First-principles data

Ba<sub>4</sub>GdPt<sub>3</sub>O<sub>12</sub> (space group C2/m, #12) by DFT (r2SCAN) => net magnetic moment μ 0.3 μB/atom
Sc<sub>2</sub>CoAs (space group Amm2, #38) by DFT (r2SCAN) => net magnetic moment μ 0.0 μB/atom
TaCoNi<sub>2</sub> (space group Pmmn, #59) by DFT (r2SCAN) => net magnetic moment μ 0.0 μB/atom
Ca<sub>3</sub>CoIn<sub>3</sub>Sn<sub>2</sub> (space group P-62m, #189) by DFT (r2SCAN) => net magnetic moment μ 0.0 μB/atom
V<sub>5</sub>W<sub>4</sub>Cr (space group P4/mmm, #123) by DFT (r2SCAN) => net magnetic moment μ 0.0 μB/atom
Gd<sub>2</sub>O<sub>2</sub>(CN<sub>2</sub>) (space group P6<sub>3</sub>/mmc, #194) by DFT (r2SCAN) => net magnetic moment μ 0.0 μB/atom
Mn<sub>3</sub>NiAs<sub>2</sub> (space group Pmc2<sub>1</sub>, #26) by DFT (r2SCAN) => net magnetic moment μ 0.0 μB/atom
Na<sub>4</sub>CuO<sub>3</sub> (space group Cc, #9) by r²SCAN+U => net magnetic moment μ 0.1 μB/atom
ZrWFe4 (space group F-43m) by DFT (r2SCAN) => net magnetic moment μ 1.5 μB/atom
Cs<sub>3</sub>RbNp<sub>2</sub>Te<sub>6</sub> (space group C2/m, #12) by r²SCAN+rVV10 => net magnetic moment μ 0.0 μB/atom
BiAmV2O8 (space group I-4m2) by DFT (r2SCAN) => net magnetic moment μ 0.0 μB/atom
Rb<sub>2</sub>AgGdCl<sub>6</sub> (space group Fm-3m, #225) by r²SCAN+rVV10 => net magnetic moment μ 0.7 μB/atom
BaAgCuF<sub>6</sub> (space group P312, #149) by DFT (r2SCAN) => net magnetic moment μ 0.2 μB/atom
TlIn<sub>2</sub>PuI<sub>6</sub> (space group R3, #146) by r²SCAN+rVV10 => net magnetic moment μ 0.5 μB/atom
Fe<sub>2</sub>CoZn (space group P4/mmm, #123) by DFT (r2SCAN) => net magnetic moment μ 1.7 μB/atom
CuUBr<sub>6</sub> (space group C2, #5) by r²SCAN+U+rVV10 => net magnetic moment μ 0.0 μB/atom
La<sub>2</sub>TiPd<sub>4</sub>Sb<sub>3</sub> (space group P-4m2, #115) by DFT (r2SCAN) => net magnetic moment μ 0.1 μB/atom
half-Heusler NbCoSb by DFT (r2SCAN) => net magnetic moment μ 0.3 μB/atom
Ba<sub>12</sub>Pd<sub>6</sub>Sb (space group Im-3, #204) by DFT (r2SCAN) => net magnetic moment μ 0.0 μB/atom
Ti<sub>5</sub>MoFe<sub>4</sub> (space group P4/mmm, #123) by DFT (r2SCAN) => net magnetic moment μ 0.0 μB/atom
SrMnF<sub>6</sub> (space group Fm-3m, #225) by r²SCAN+U => net magnetic moment μ 0.0 μB/atom
CeB<sub>6</sub> (space group Pm-3m, #221) by DFT (r2SCAN) => net magnetic moment μ 0.0 μB/atom
V6MoRu5 (space group Cmmm) by DFT (r2SCAN) => net magnetic moment μ 0.2 μB/atom
C<sub>4</sub>H<sub>12</sub>CuN<sub>2</sub>O<sub>4</sub> (space group P2<sub>1</sub>/c, #14) by r²SCAN+rVV10 => net magnetic moment μ 0.0 μB/atom
RbNpSn<sub>2</sub>Br<sub>8</sub> (space group P2/m, #10) by r²SCAN+rVV10 => net magnetic moment μ 0.3 μB/atom
V4N3 (space group I4/mmm) by DFT (r2SCAN) => net magnetic moment μ 0.0 μB/atom
NbMnAl<sub>2</sub> (space group P4/mmm, #123) by DFT (r2SCAN) => net magnetic moment μ 0.0 μB/atom
K<sub>3</sub>AgCu<sub>2</sub>Cl<sub>8</sub> (space group P-3m1, #164) by r²SCAN+rVV10 => net magnetic moment μ 0.0 μB/atom
Mn2CrGeSe6 (space group R3) by DFT (r2SCAN) => net magnetic moment μ 1.0 μB/atom
Co<sub>5</sub>AuS<sub>8</sub> (space group F-43m, #216) by DFT (r2SCAN) => net magnetic moment μ 0.1 μB/atom
full-Heusler Co<sub>2</sub>MnAl by DFT (r2SCAN) => net magnetic moment μ 1.0 μB/atom; vs measured: saturation moment per atom = 0.99 μB (polycrystal, 5 K, SQUID magnetometry)
BaCuBr<sub>4</sub> (space group I-4m2, #119) by r²SCAN+rVV10 => net magnetic moment μ 0.0 μB/atom